Cr3W2V(110) surface (P4/mmm), thickness t = 8.4 Å by vdW-DF-cx => density of states N(E) averaged over approximately EF ± 0.2 eV 0.913 states/eV per atom
InK2CsCl6 (R3), Sr-on-K substitution (SrK) (site 2 of 2), sublattice concentration 1/6 by HSE06 => a 7.830 Å, lattice parameter c 20.21 Å, average bond length at the dopant site (6 nearest neighbors) 2.938 Å, relative change in volume per atom 1.404 %
Al6NiRh2Co3 (Immm) by LDA (remark: doubtful: it includes the strain energy of another functional's geometry) => E_form -0.78 eV/atom
MgLu3Rh3Cu2 (Amm2) by PET-OMAD-S (machine-learned potential) => Hill shear modulus 35.35 GPa, E_Hill 95.80 GPa, max. Γ phonon freq. (computed cell) 296.1 cm-1, Poisson's ratio νH in the Hill approximation 0.355, polycrystalline longitudinal sound velocity 3.892 km/s, S-wave velocity of the polycrystalline material 1.845 km/s
Sn3Ag2Se8 (C2/m) by PET-MAD-S 1.6 (machine-learned potential) (remark: without LO-TO splitting) => highest optical phonon frequency at Γ 233 cm-1
K2NbBr2I4 (C2/m) by r2SCAN => density of states N(E) averaged over approximately EF ± 0.4 eV 0.749 states/eV per atom
tetragonal PbTiO3 (P4mm) by PET-MAD-S 1.6+D3(BJ) (machine-learned potential) => V/N 12.6 Å3/atom [experimental value: volume 12.67 Å³/atom (158 K, diffraction)]
Pt2NbMg(110) surface (P4/mmm), thickness t = 10.1 Å by r2SCAN => surface energy per unit area 2.06 J m⁻²